First-principles data

We ran GGA-PBE on half-Heusler IrMnSb (F$\bar{4}$3m) ((111) biaxial strain, ε = +0.75%) and found that its density of states within about 0.2 eV of the Fermi level is 0.583 states/eV per atom, its mean Fermi velocity is 4.220 10⁵ m/s, its spin polarisation near the Fermi level is 22.63 %, its largest spin moment on one atom is 3.951 μB, its energy relative to the unstrained cell is 1.236 meV/atom and its mean in-plane stress, positive in tension is 1.312 GPa.

When ZrNiSi$_2$ (P4/mmm) is calculated with PET-OMat-S (machine-learned potential), the bulk modulus is 130 GPa.

We ran PET-OMat-S+D3(BJ) (machine-learned potential) on Sn3S5Se (P3m1) (remark: without LO-TO splitting) and found that its highest zone-center phonon frequency is 350 cm-1.

We ran GGA-PBEsol on wurtzite HgTe (P63mc) and found that its lowest optical phonon at the zone centre (negative if imaginary) is 18.95 cm⁻¹.

When CaCd$_2$Sb$_2$ (P$\bar{3}$m1) is calculated with r²SCAN (remark: without LO-TO splitting), the highest zone-center phonon frequency is 167 cm-1.

When alpha′-Ag3In (Pm-3m) (+1.6% biaxial strain in the (111) plane) is calculated with PBE+D3(BJ) (remark: doubtful), the energy relative to the unstrained cell is 2.236 meV/atom.

When BiVO$_4$ (P2/m) is calculated with GGA-PBEsol, the calculated band gap is 0.00 eV.

When MgZnO2 (R3m) (-0.8% biaxial strain in the (0001) plane) is calculated with PET-MAD-S 1.6 (machine-learned potential), the energy relative to the unstrained cell is 1.147 meV/atom and the mean in-plane stress, positive in tension is -2.054 GPa.

When HfSnSSe$_3$ (P3m1) ((0001) biaxial strain, ε = +1.5%) is calculated with PBE+D3(BJ), the volume is 24.9 Å³/atom.

We ran PBE+D3(BJ) on PbOS (P4/nmm) and found that its density is 8.191 g/cm³, its mean distance to the nearest neighbour is 2.511 Å, its lattice constant a is 3.716 Å, its lattice constant c is 7.494 Å and its mean distance from the Pb site to its 4 nearest neighbours is 2.281 Å.

We ran PET-MAD-S 1.6 (machine-learned potential) on Sc$_3$BAl$_2$N$_6$ (Amm2) and found that its volume is 11.2 Å³/atom.

When Ge$_3$Si (C2/m) (uniaxial [001] strain of +3%, laterally clamped) is calculated with MACE-MPA-0 (machine-learned potential) (remark: without LO-TO splitting), the highest zone-center phonon frequency is 389 cm-1.

We ran PET-OMat-S (machine-learned potential) on SnWO5 (Pmn21) (-1.5% uniaxial strain along [100]) and found that its volume is 14.5 Å³/atom.

Measurements on CdS (wurtzite, P63mc) at ambient pressure find a band gap of 2.5 eV. We ran HSE06@PBE on wurtzite CdS (P63mc) (at 4 GPa) and found that its calculated smallest direct gap is 2.168 eV.

When Sn$_4$S$_2$SeTe (Pm) ((100) biaxial strain, ε = -0.5%) is calculated with rev-vdW-DF2, the mean electron effective mass is 0.24 m_e.

When SnSi$_3$O$_8$ (C2/m) is calculated with DFT-LDA, the hole mass (harmonic mean over directions) is 1.428 m_e.

As measured, unstrained SrSe (Fm-3m) has a volume of 30.23 Å³/atom (diffraction). We ran GGA-PBEsol on B1 SrSe (under uniaxial strain of +2.4% in the [001] direction) and found that its volume is 30.3 Å³/atom.

When Zr$_3$CN (R3c) is calculated with GGA-PBE, the density of states within about 0.2 eV of the Fermi level is 0.737 states/eV per atom.

We ran MACE-MPA-0 (machine-learned potential) on α′-Ga$_2$S$_3$ (Cc) (applied [100]–[010] shear of +6.75%) and found that its energy relative to the unstrained cell is 6.887 meV/atom and its shear stress is 1.410 GPa.

We ran SevenNet-0 (machine-learned potential) on Mg2ZnO3 (P-3m1) and found that its formation energy is -2.27 eV/atom.

We ran r²SCAN on CdCuO$_2$ (P4/mmm) and found that its density of states within about 0.2 eV of the Fermi level is 0.185 states/eV per atom and its mean Fermi velocity is 6.401 10⁵ m/s.

When Sc$_2$Ga$_2$AlN$_5$ (I4mm) is calculated with GGA-PBE, the hole mass (harmonic mean over directions) is 0.374 m_e.

When LuInN2 (P4/mmm) is calculated with MACE-MPA-0 (machine-learned potential), the elastic constant C44 is 113.3 GPa, the Poisson's ratio (Hill average) is 0.217, the longitudinal speed of sound in a polycrystal is 5.840 km/s, the transverse speed of sound in a polycrystal is 3.510 km/s and the elastic Debye temperature is 491.2 K.

When Mg2CdZnSe4 (Cm) is calculated with GGA-PBE, the mean distance from the Se site to its 4 nearest neighbours is 2.592 Å.

We ran PBE+D3(BJ) on WMo2ReS8 (P3m1) (+2.25% biaxial strain in the (0001) plane) and found that its net magnetic moment is 0.04 μB/atom.

In experiments on InNbO4 (P2/c), the volume is 11.96 Å³/atom (diffraction). When InNbO$_4$ (P2/c) is calculated with GGA-PBEsol, the volume is 12.1 Å³/atom.

We ran r²SCAN on AuGaSTe (Fmmm) (at 1 GPa) and found that its volume is 22.1 Å³/atom.

We ran r²SCAN on Ti$_2$NbTa$_2$C$_5$ (R3m) and found that its density of states within about 0.2 eV of the Fermi level is 0.288 states/eV per atom.

When Ta3Nb3Br16 (Cm) is calculated with PBE+D3(BJ), the formation energy is -1.12 eV/atom.

When TaNbHfN$_3$ (Amm2) is calculated with GGA-PBEsol, the volume is 10.9 Å³/atom.

We ran GGA-PBE on a two-dimensional structure of PbI$_2$ and found that its electron affinity is 3.84 eV.

When HfZrO$_4$ (P2$_1$/c) is calculated with mBJ, the calculated smallest direct gap is 4.901 eV.